Calculations on Li2V2Si5O13 [P-1] with r²SCAN yield a modulus of rigidity of 48 GPa and a Young's modulus of elasticity of 122 GPa.

Calculations on tetragonal Si2BP [I-42d, No. 122] with r²SCAN yield a mass per unit volume of 2.68 g cm⁻³ and an E_compound − E_competing phases of 35 meV/atom.

With r2SCAN+rVV10, we obtain for a (101)-oriented surface of monoclinic Zn3TeS2 [Cc, No. 9] a γ_surf of 0.55 J m-2.

Calculations on a (10-12)-oriented surface of hexagonal Pt4CeB [P6/mmm, No. 191] with r²SCAN yield an electron work function of 4.39 eV.

Calculations on monoclinic Nb4Hf4C3N [Pm, No. 6] (NM calculation) with r²SCAN yield a formation energy from the elements of -0.78 eV per atom.

With r2SCAN+rVV10, we obtain for Sc2SbS [Pnma] a bulk modulus B_0 of 85 GPa.

With HSE06, we obtain for Cs2HgGeTe4 [I-42m] a calculated energy gap of 1.19 eV.

With HSE06, we obtain for cubic GaIn3P4 [P-43m, No. 215] a calculated direct band gap of 1.58 eV and a calculated E_gap with SO coupling of 1.55 eV. As measured, In0.75Ga0.25P (P63mc) has a band gap of 1.6 eV (nanostructure, 10 K, photoluminescence assigned to band-to-band emission).

Calculations on interstitial B in TaV2C2 [R-3m] with r²SCAN (remark: with one C atom pushed out of its site) yield a single-atom boron binding energy in the host of 0.58 eV and a lattice volume expansion due to a single boron interstitial of 3.6 Å³.

With HSE06, we obtain for tetragonal Zn2HgMgS4 [I-42m, No. 121] a hole Fermi surface complexity factor (HSE06) of 1.7, a smallest principal hole effective mass (HSE06) of 0.85 m_0, a largest eigenvalue of the HSE06 hole effective mass tensor of 1.11 m_0, a minimum vertical separation between the two highest valence bands near the VBM (HSE06) of 0.03 eV, an assured p-type complexity factor at the HSE06 level of 1.7 and an assured HSE06 hole DOS effective mass of 1.33 m_0.

Calculations on a (011)-oriented surface of orthorhombic GaLa6Si2 [Immm, No. 71] with r2SCAN+rVV10 yield a γ_surf of 1.08 J m-2.

With r2SCAN+rVV10, we obtain for cubic V2SnO7 [Pa-3, No. 205] a formation energy from the elements of -2.31 eV per atom.

Calculations on MgGeO3 [R3c] with TASK yield a calculated min. direct gap minus E_g (TASK mGGA) of 0.08 eV.

With r2SCAN+U, we obtain for monoclinic W16YbBa7O48 [Cm, No. 8] a formation energy from the elements of -2.45 eV per atom.

With r2SCAN+rVV10, we obtain for trigonal InPd2Se3 [P-3m1, No. 164] a bulk modulus B_0 of 65 GPa.

Calculations on a (2-1-12)-oriented surface of trigonal PdCu2Te6 [P-31m, No. 162] with r2SCAN+rVV10 (remark: perhaps lowered by a distortion) yield a γ_surf of 0.42 J m-2.